Calculated properties

Ni4Pd intermetallic (#71) was studied in EAM (force field), where its K_0 equals 155 GPa.

Within GGA-PBEsol, a two-dimensional (2D) nanosheet of Cl1 Cr1 O1 (+1.6% in-plane biaxial strain) is found to have a computed band gap of 0.59 eV.

Hf2 S1 Se2 Te1 (#156) (under an applied pressure of 0.5 GPa) was studied in optB86b-vdW, where its DOS near E_F (about ±0.2 eV) equals 0.201 states/eV per atom.

Within PBE+D3(BJ), BiSbSeTe2 (P21/m) (+2.4% biaxial strain in the (010) plane, other dimensions held) (remark: without LO-TO splitting) is found to have a highest Γ-point phonon frequency of 168 cm-1.

Within EAM (force field), PtNi4 intermetallic (#166) is found to have an elastic stiffness coefficient c44 of 61.17 GPa, a polycrystalline Poisson's ratio ν (Hill average) of 0.333, a polycrystalline P-wave velocity of 4.678 km s⁻¹, a polycrystalline transverse sound velocity of 2.341 km s⁻¹ and an elastic-constant Debye temperature T_D of 345.0 K.

A two-dimensional (2D) nanosheet of iron bromide FeBr2 (+1% in-plane biaxial strain) was studied in GGA-PBEsol, where its lowest zone-center optical phonon frequency (negative if imaginary) equals 91.97 cm-1.

the lead hafnium tin oxide Pb2HfSnO6 (#123) was studied in HSE06@PBE, where its computed band gap equals 3.62 eV.

When unstrained Cl1 O1 V1 (Pmmn) is measured, the ordered moment is 1.3 μB (for V, 2 K, neutron powder diffraction). Cl1 O1 V1 (#59) ((001) biaxial strain, ε = +2.25%) was studied in rev-vdW-DF2, where its largest single-site spin moment (m_max) equals 1.873 Bohr magnetons, its strain-induced change in total energy equals 5.985 meV per atom and its average in-plane stress (σ_xx + σ_yy)/2 (tensile > 0) equals 2.959 GPa.

Within GGA-PBEsol, ZrTa2MoSi8 (C222) is found to have a computed band gap of 0.00 eV.

the lead niobium tin oxide Pb2NbSnO6 (#123) was studied in GGA-PBE, where its DOS near E_F (about ±0.2 eV) equals 0.306 states/eV per atom.

Within GGA-PBEsol, the sodium silver selenide NaAgSe (#129) (remark: doubtful) is found to have an elastic stiffness coefficient c44 of 16.09 GPa, a polycrystalline Poisson's ratio ν (Hill average) of 0.311, a polycrystalline P-wave velocity of 3.410 km s⁻¹, a polycrystalline transverse sound velocity of 1.787 km s⁻¹ and an elastic-constant Debye temperature T_D of 215.1 K.

Within r²SCAN, Ta4N (Pm-3m) is found to have an average volume per atom of 15.7 A^3/atom.